When C2BiO3 (space group C2/m) is calculated with DFT (LDA), the atomic volume is 13.2 Å³/atom.
We ran DFT-HSE06 on Ga2Al2PSb3 (space group No. 1) (P1 order with 42% unlike pairs) and found that its atomic volume is 26.7 Å³/atom.
We ran DFT-PBEsol on Sr4Mg4Ga3Sn (space group No. 6) and found that its atomic volume is 27.2 Å³/atom.
When TaRu2 (space group No. 181) is calculated with PET-MAD-S 1.6 (machine-learned potential), the atomic volume is 15.4 Å³/atom.
When BaSr2AlO4F (space group No. 140) (-2.4% biaxial strain in the (110) plane) is calculated with r2SCAN+D3(BJ)-ATM, the atomic volume is 14.2 Å³/atom.
When Mn2FeZnC (space group No. 123) is calculated with SCAN (remark: doubtful), the atomic volume is 11.8 Å³/atom.
We ran DFT-r2SCAN on hcp Sc (space group P63/mmc) and found that its atomic volume is 24.9 Å³/atom. As measured, it has a volume of 24.97 Å³/atom (diffraction).
We ran PET-OMAD-S (machine-learned potential) on CaAuBi (space group No. 194) and found that its atomic volume is 26.5 Å³/atom. Experimentally, CaAuBi (F-43m) has a volume of 26.80 Å³/atom (diffraction).
We ran rev-vdW-DF2 on SiP (space group No. 166) and found that its atomic volume is 20.3 Å³/atom. When SiP (Cmc21) is measured, the volume is 20.64 Å³/atom (293 K, diffraction).
We ran SevenNet-l3i5 (machine-learned potential) on Cu2ZnGeTe3Se (space group No. 38) (Cm order with 42% unlike pairs) and found that its atomic volume is 26.6 Å³/atom.
When BaSrGa2F10 (space group C2) is calculated with DFT-HSE06, the atomic volume is 16.7 Å³/atom.
When SrAuSn2 (space group No. 63) (-1% uniaxial strain along [100]) is calculated with DFT-r2SCAN, the atomic volume is 27.6 Å³/atom.
When SnHfMoSe6 (space group No. 156) is calculated with rVV10, the atomic volume is 24.7 Å³/atom.
When KInS2 (space group Pna21) is calculated with DFT-r2SCAN, the atomic volume is 28.6 Å³/atom. As measured, KInS2 (C2/c) has a volume of 27.91 Å³/atom (diffraction).
When Sr9Cd4Bi9 (space group Pbam) (-1% biaxial strain in the (010) plane) is calculated with MACE-MPA-0 (machine-learned potential), the atomic volume is 35.1 Å³/atom.
We ran DFT (LDA) on GeSi5 (space group No. 156) (+1.2% uniaxial strain along [11-20]) and found that its atomic volume is 20.3 Å³/atom.
We ran DFT (LDA) on Ag4SnSb (space group P4mm) and found that its atomic volume is 19.4 Å³/atom.
We ran r2SCAN+rVV10 on C5FeO5 (space group No. 15) and found that its atomic volume is 14.7 Å³/atom. As measured, it has a volume of 16.01 Å³/atom (diffraction).
When InBr (space group No. 63) (-4.5% biaxial strain in the (010) plane) is calculated with DFT-PBEsol, the atomic volume is 28.6 Å³/atom. When unstrained InBr (Cmcm) is measured, the volume is 32.67 Å³/atom (diffraction).
We ran rVV10 on C20H12N4NiS8 (space group No. 2) (at 4 GPa) and found that its atomic volume is 10.6 Å³/atom. Experiment gives C20H12N4NiS8 (P-1) at ambient pressure a volume of 13.13 Å³/atom (293 K, diffraction).
We ran DFT-HSE06 on Mo2NiPt (space group No. 25) (at 2 GPa) and found that its atomic volume is 13.8 Å³/atom.
When Ir3CuAl4 (space group No. 139) (I4/mmm order with 50% unlike pairs) is calculated with DFT-PBEsol, the atomic volume is 13.3 Å³/atom.
We ran DFT-PBEsol on Ti2Ag (space group No. 63) and found that its atomic volume is 16.4 Å³/atom.
When In6S7 (space group No. 11) (-1.5% biaxial strain in the (001) plane) is calculated with DFT-r2SCAN, the atomic volume is 23.1 Å³/atom. Measurements on unstrained In6S7 (P21/m) find a volume of 22.86 Å³/atom (diffraction).